First-principles data

PBEsol gives Ti2PbBaO6 (P4mm) a computed Eg (direct) of 2.016 eV. PBE gives TlNaO2 (R-3m) an average volume per atom of 14.0 A^3/atom. PET-OMat-S (machine-learned potential) predicts that FeCdSr2O4 (I4/mmm) (biaxial ε∥ = -0.8%, (100) plane) has an E_strained − E_unstrained of 1.241 meV/atom and a mean in-plane normal stress in the tension-positive convention of -1.653 GPa. HSE06@PBE predicts that AlSb (biaxial ε∥ = -1.2%, (001) plane) has a computed VBM–CBM gap of 1.68 eV. Experimentally, unstrained AlSb (sphalerite, F-43m) has a band gap of 1.6 eV (298 K). PBE gives RuCo3Si8 (Cmmm) a N(E) within ~0.4 eV of EF of 0.397 states/eV per atom. LDA predicts that Cd7SeTe6 (R-3m) has a heat of formation of -0.28 eV per atom. MACE-MPA-0 (machine-learned potential) predicts that ordered In0.8Al0.2P0.4Sb0.6 (R3m) (biaxial ε∥ = +1.5%, (0001) plane) has an E_strained − E_unstrained of 3.894 meV/atom and a mean in-plane normal stress in the tension-positive convention of 1.346 GPa. PBE gives β-HgCu2I4 (I-42m) (ε_[110] = +1.2%, uniaxial) a direction-averaged hole mass mh (harmonic mean) of 0.462 m_0, an E_strained − E_unstrained of 0.390 meV/atom and a uniaxial stress (tension positive) of 0.328 GPa. PBEsol gives ordered In0.5Al0.5Sb (P-4m2) a speed of sound (longitudinal, polycrystalline) of 4.016 km/s, a transverse acoustic velocity vT in polycrystalline form of 2.210 km/s and a θD from the mean sound velocity of 231.4 K. r2SCAN+rVV10 predicts that TiWNb2O8 (Pm) (remark: doubtful: it includes the strain energy of another functional's geometry) has a heat of formation of -2.68 eV per atom. PBEsol gives cubic perovskite BiKO3 (remark: doubtful) a lowest Γ-point phonon frequency excluding acoustic modes (imaginary reported as negative) of 104.3 1/cm. HSE06@PBE gives ordered Ge1.5Sn1.5N4 (R-3m) ((11-20) biaxial strain, ε∥ = +2%, ε⊥ = 0) a computed VBM–CBM gap of 1.25 eV. MS2 gives CoCu3 (Cmmm) a net magnetic moment μ of 0.46 Bohr magnetons per atom. RPBE predicts that K2CoSe2 (Ibam) (spins alternating (001) planes) (remark: doubtful: it includes the strain energy of another functional's geometry) has an energy relative to the ferromagnetically initialized state of -73.16 meV per Co atom. SevenNet-l3i5 (machine-learned potential) predicts that ordered Ba0.5Ca0.5RuO3 (P4/mmm) has a bulk modulus of 156 GPa. rVV10 predicts that ZrSi2C3 (P3m1) has a heat of formation of 0.44 eV per atom. WC gives Sr3O2Se (P-3m1) an electron band mass of 0.46 m_0. PW91 predicts that rock-salt MgTe has a computed VBM–CBM gap of 0.27 eV. Measurements on MgTe (F-43m) find a band gap of 3.5 eV (quoted in the Experimental column of Table 1). r2SCAN gives antiperovskite PbSc3B (P = 6 GPa) an a of 4.580 angstrom, a ρ_calc of 6.100 g cm⁻³, a nearest-neighbor distance averaged over all atoms of 2.480 angstrom and a mean Pb-site bond distance (CN = 12) of 3.238 angstrom. As measured, PbSc3B (antiperovskite, Pm-3m) at ambient pressure has a = 4.622 Å. EAM (force field) predicts that NiPd (P63/mmc) has a second-order elastic constant C44 of 34.61 GPa, a polycrystalline Poisson's ratio ν (Hill average) of 0.365, a speed of sound (longitudinal, polycrystalline) of 4.425 km/s, a transverse acoustic velocity vT in polycrystalline form of 2.037 km/s and a θD from the mean sound velocity of 289.1 K. PBE gives SbGaN2 (P3m1) an average volume per atom of 16.9 A^3/atom. PBEsol predicts that SnCdCu2O4 (C2/m) (biaxial ε∥ = +2%, (001) plane) has an a of 12.04 angstrom, a unit-cell edge length b of 3.307 angstrom, a length of lattice vector c of 5.802 angstrom, a ρ_calc of 6.225 g cm⁻³, a nearest-neighbor distance averaged over all atoms of 1.937 angstrom and a lattice strain Δd/d0 of the (001) planes of -2.198 %. PBEsol0 predicts that SiGe (Cm) (at 1.5 GPa) has a computed Eg (direct) of 2.163 eV. SevenNet-l3i5 (machine-learned potential) predicts that In2Ga3N5 (R3m) has an average volume per atom of 13.5 A^3/atom. PBE predicts that ordered Mg0.5Cd0.25Zn0.25Se (Pm) has a shortest Se–X distance (X in the first shell) of 2.489 angstrom and a longest Se bond length in the first coordination shell of 2.680 angstrom. MACE-MPA-0 (machine-learned potential) gives NbZrSi2O8 (I-4) a bulk modulus of 220 GPa. PBEsol predicts that LiMgGa2 (P2/m) has a heat of formation of -0.23 eV per atom. PBEsol predicts that HfSnSi2O8 (Imm2) (biaxial ε∥ = +1.6%, (001) plane) has an average volume per atom of 10.3 A^3/atom. SevenNet-0 (machine-learned potential) gives ZnCuO2 (P-4m2) (remark: without LO-TO splitting) a highest optical phonon frequency at Γ of 451 1/cm. r2SCAN predicts that Cu3Ba2LuO6 (P4/mmm) (+2.4% [001] uniaxial strain, lateral dimensions fixed) (remark: doubtful) has a N(E) within ~0.4 eV of EF of 0.234 states/eV per atom. r2SCAN+rVV10 gives VHfS4 (P-3m1) (biaxial ε∥ = +2%, (0001) plane) a net magnetic moment μ of 0.18 Bohr magnetons per atom. MEAM (force field) predicts that MnFe3 (P4/mmm) (+2% biaxial strain in the (100) plane) has an average volume per atom of 12.1 A^3/atom.